First-principles data

formula & symmetry & case & method & remark & result & lab value \\
\hline
ZrTiGeS$_{6}$ & P3m1 & - & LDA & doubtful: it includes the strain energy of another functional's geometry & heat of formation -1.15 eV/atom & - \\
Li2NaInCl6 & R3 & - & MACE-MPA-0 (machine-learned potential) & - & heat of formation -1.64 eV/atom & - \\
trilithium niobate & I4/mmm & under biaxial strain of -0.75% in the (110) plane & PET-OMat-S+D3(BJ) (machine-learned potential) & - & volume per atom 8.8 Å³ per atom & unstrained Li3NbO4 (C2/m): volume = 9.39 Å³/atom (20 K, diffraction) \\
HfZr$_{2}$B$_{2}$ & C2/m & - & PBEsol & doubtful: it relaxed to a cell whose proportions differ from the given one's by over 8% & density of electronic states g(E) within roughly 0.4 eV on either side of the Fermi level 0.642 states/eV per atom; largest normal-mode wavenumber at the simulation cell's Brillouin-zone center 567.4 1/cm & - \\